DFT results

Sr₃AsCl₃ (Pm-3m, no. 221) by N12 (remark: without LO-TO splitting) -> ω_max(Γ) 170 cm-1
Al₅GaSn (P4/mmm, no. 123) by OFR2 -> formation energy per atom 0.17 eV per atom
Ga₃NAs₂ (Imm2, no. 44) by AM05 -> mean density of states in a window of roughly ±0.4 eV centred on EF 0.043 states/eV per atom
Sc₂NO (R-3m, no. 166) by r2SCAN meta-GGA -> lattice parameter a 3.156 angstrom, lattice parameter c 15.54 angstrom, crystal density 4.456 g/cc, ⟨dNN⟩ 2.218 angstrom
niobium gallium carbide (R3m, no. 160) by HISS -> calculated energy band gap 0.00 eV
CsRbK₂I₄ (P2/m, no. 10) by SevenNet-l3i5 (machine-learned potential) -> lowest ω_opt(Γ) (< 0 if imaginary) 17.04 cm-1
NbMoGe₄ (C2/m, no. 12) by r2SCAN meta-GGA -> Nb-site bond length averaged over the 10 nearest neighbours 2.764 angstrom
CoNiB2 (Amm2), at 12 GPa by HSE12s -> mean atomic volume 7.3 Å³ per atom
BaMg₂P₂ (Fddd, no. 70) by GGA-PBEsol -> mean atomic volume 24.9 Å³ per atom
MoGa₂Al (I4/mmm, no. 139) by GGA-PBEsol -> mean atomic volume 14.7 Å³ per atom
ordered GeS₀.₆Se₀.₄ (R-3m, no. 166) by GGA-PBEsol -> crystal density 5.129 g/cc, ⟨dNN⟩ 2.706 angstrom, lattice parameter a 3.839 angstrom, lattice parameter c 46.97 angstrom, Ge-site bond length averaged over the 6 nearest neighbours 2.714 angstrom
rhodium diarsenide (P2₁/c, no. 14) by GW (G₀W₀@HSE06) -> calculated minimum direct band gap 1.074 eV [measured: optical gap = 1.15 eV (powder, 298 K, diffuse reflectance)]
AgAlSO₅ (C2/c, no. 15) by GGA-PBEsol -> isotropic aggregate VS 2.740 km/s, ΘD (elastic) 410.6 K
tetragonal barium peroxide (I4/mmm, no. 139) by PET-MAD-S 1.6 (machine-learned potential) -> mean atomic volume 16.5 Å³ per atom [measured: volume = 16.33 Å³/atom (diffraction)]
CaPdLiZn (R3m, no. 160) by r2SCAN meta-GGA -> in-plane ρ0 × λ (⊥ c) 10.93 10⁻¹⁶ Ω m², out-of-plane (c-axis) ρλ product 16.34 10⁻¹⁶ Ω m²
CrSbF₆ (R-3, no. 148), sheared by +4.5% between the [1-100] and [0001] axes by OFR2 -> calculated energy band gap 2.04 eV
NaAlS₂ (P-3m1, no. 164) by RS-DDH -> calculated minimum direct band gap 4.586 eV
LaZnInGa₂ (Imm2, no. 44) by PET-OMAD-S (machine-learned potential) (remark: without LO-TO splitting) -> ω_max(Γ) 245 cm-1
YRh₂PtB (P4/mmm, no. 123) by GGA-PBEsol -> lowest ω_opt(Γ) (< 0 if imaginary) 82.22 cm-1
ScTiZr6Cu4 (I4mm), +1.2% biaxial strain in the (001) plane by r2SCAN meta-GGA -> lattice parameter a 4.537 angstrom, lattice parameter c 22.05 angstrom, crystal density 6.545 g/cc, ⟨dNN⟩ 2.820 angstrom, distance from scandium to the closest atom in its first coordination shell 2.717 angstrom, longest Sc–X distance (X = first-shell neighbor) 2.717 angstrom
ordered Ga₀.₆₂₅In₀.₃₇₅P (P3m1, no. 156) by MACE-MPA-0 (machine-learned potential) -> lowest ω_opt(Γ) (< 0 if imaginary) 31.27 cm-1
Pd₅InP (P4/mmm, no. 123) by AM05 -> formation energy per atom -0.61 eV per atom
Ga₅Al₂P₄As₃ (R3m, no. 160) by HSE06 hybrid DFT -> electron effective mass m* 0.36 m₀
Ac₃H₃I₂ClBr₃ (Cm, no. 8) by HISS+SOC -> calculated energy band gap 5.13 eV